First-principles data

monoclinic KTlGe₂O₆ (C2/c, No. 15) by r2SCAN -> mean atomic volume 14.0 Å^3/atom
cubic ScNi₅ (F4̄3m, No. 216) by r2SCAN -> mean atomic volume 12.2 Å^3/atom [observed: ScNi5 (P6/mmm): volume 12.34 Å³/atom (diffraction)]
CeSb (P4/mmm) by r²SCAN+rVV10 -> mean atomic volume 28.8 Å^3/atom
Mg2PdAu6 (C2/m) by r2SCAN -> mean atomic volume 17.0 Å^3/atom
monoclinic SmDy₂YN₄ (P2/m, No. 10) by r2SCAN -> mean atomic volume 15.0 Å^3/atom
YCu2GaSi (I4mm) by r2SCAN -> mean atomic volume 16.2 Å^3/atom
Cu3Au-type MnPd₃ by r2SCAN -> mean atomic volume 14.8 Å^3/atom [observed: MnPd3 (I4/mmm): volume 14.83 Å³/atom (diffraction)]
AlBr3·6H2O (R-3c) by r²SCAN+rVV10 -> mean atomic volume 11.7 Å^3/atom
Ga2TaSbO8 (Cmmm) by r2SCAN -> mean atomic volume 10.8 Å^3/atom
hexagonal Rb₂Se₂ (P6̄2m, No. 189) by r²SCAN+rVV10 -> mean atomic volume 38.1 Å^3/atom
cubic TiCo₄In (F4̄3m, No. 216) by r2SCAN -> mean atomic volume 13.2 Å^3/atom
monoclinic Gd₃Cu₂Ge₄ (C2/m, No. 12) by r2SCAN -> mean atomic volume 20.1 Å^3/atom
orthorhombic FrB₃H₈ (Cmcm, No. 63) by r²SCAN+rVV10 -> mean atomic volume 11.7 Å^3/atom
Sr5Bi3O12 (P-1) by r2SCAN -> mean atomic volume 15.4 Å^3/atom
monoclinic CsAuI₄ (C2/c, No. 15) by r²SCAN+rVV10 -> mean atomic volume 42.8 Å^3/atom
monoclinic MgTeCl₆ (C2/m, No. 12) by r²SCAN+rVV10 -> mean atomic volume 25.5 Å^3/atom
tetragonal La₅Sb₄As (I4/mmm, No. 139) by r²SCAN+rVV10 -> mean atomic volume 33.8 Å^3/atom
BaMg4GeSi2 (P4/mmm) by r2SCAN -> mean atomic volume 23.0 Å^3/atom
ErGa6 (P4/nbm) by r2SCAN -> mean atomic volume 18.6 Å^3/atom
orthorhombic MgCd₂ZnO₄ (Imma, No. 74) by r2SCAN -> mean atomic volume 11.3 Å^3/atom
triclinic LiFe₂Br₈ (P1̄, No. 2) by r²SCAN+U+rVV10 -> mean atomic volume 30.2 Å^3/atom
rhombohedral LaYAs₂ (R3̄m, No. 166) by r²SCAN+rVV10 -> mean atomic volume 26.9 Å^3/atom
triclinic Na₂CuHgF₈ (P1̄, No. 2) by r2SCAN -> mean atomic volume 13.2 Å^3/atom
monoclinic Na₃TlF₇ (Cm, No. 8) by r2SCAN -> mean atomic volume 13.6 Å^3/atom
orthorhombic Rb₂AgInAs₂ (Ibam, No. 72) by r²SCAN+rVV10 -> mean atomic volume 28.5 Å^3/atom
Mn4Ni4Pt5 (I4/m) by r2SCAN -> mean atomic volume 13.6 Å^3/atom
trigonal PuAgZnAs₂ (P3m1, No. 156) by r2SCAN -> mean atomic volume 21.7 Å^3/atom
triclinic TeBr₂ (P1, No. 1) by r²SCAN+rVV10 -> mean atomic volume 33.0 Å^3/atom
monoclinic CsK₂Te₂ (P2₁/m, No. 11) by r²SCAN+rVV10 -> mean atomic volume 45.9 Å^3/atom
hexagonal Ir₁₂In₂Si₇ (P6̄, No. 174) by r2SCAN -> mean atomic volume 14.8 Å^3/atom
monoclinic Cs₆HBr₂Cl₃ (C2/m, No. 12) by r²SCAN+rVV10 -> mean atomic volume 42.2 Å^3/atom
monoclinic C₁₀H₈Cl₂CuN₂ (C2/c, No. 15) by r²SCAN+rVV10 -> mean atomic volume 10.7 Å^3/atom [observed: volume 11.10 Å³/atom (293 K, diffraction)]